First-principles data

Formula & Space group & Case & observed & Theory & Remark & Result \\
\hline
post-perovskite MgGeO3 & Cmcm & at 8 GPa & - & DFT-PBEsol & - & directional harmonic mean hole mass ⟨1/mh*⟩⁻¹ 1.727 m₀ \\
trigonal HfSn4S4Se6 & P3m1, trigonal & - & - & rev-vdW-DF2 & - & calculated minimum direct band gap 0.809 eV \\
hexagonal NaBeP & P63/mmc, hexagonal & - & - & DFT-PBEsol & - & calculated bandgap 1.35 eV \\
rhombohedral MgAlAsSe & R3m, rhombohedral & - & - & DFT-PBEsol & - & density ρ 3.492 g/cm^3; mean nearest-neighbor separation 2.481 Å; unit-cell parameter a 4.070 Å; cell length c 20.41 Å; mean distance d_avg of the 4 nearest atoms from the Mg site 2.565 Å \\
Li3LaAs2 & P-3m1 & - & a = 4.357 Å (single crystal, single-crystal X-ray diffraction) & DFT (r2SCAN) & - & density ρ 4.446 g/cm^3; unit-cell parameter a 4.348 Å; cell length c 7.061 Å; mean distance d_avg of the 14 nearest atoms from the La site 3.373 Å \\
tetragonal PrRhSi & P4/nmm, tetragonal & - & - & hybrid DFT (HSE06) & - & near-Fermi-level density of states (DOS, window half-width ≈ 0.2 eV) 0.465 states/eV per atom; spin polarization near the Fermi level 68.08 %; largest atomic spin magnetic moment 2.089 Bohr magnetons \\
CHF3 & P63 & at 3 GPa & - & PET-OMat-S+D3(BJ) (machine-learned potential) & - & average volume per atom 10.2 Å³ per atom \\
monoclinic C2H6Zn & P21/c, monoclinic & pressurized to 2 GPa & - & rMGGAC & doubtful & directional harmonic mean hole mass ⟨1/mh*⟩⁻¹ 1.942 m₀ \\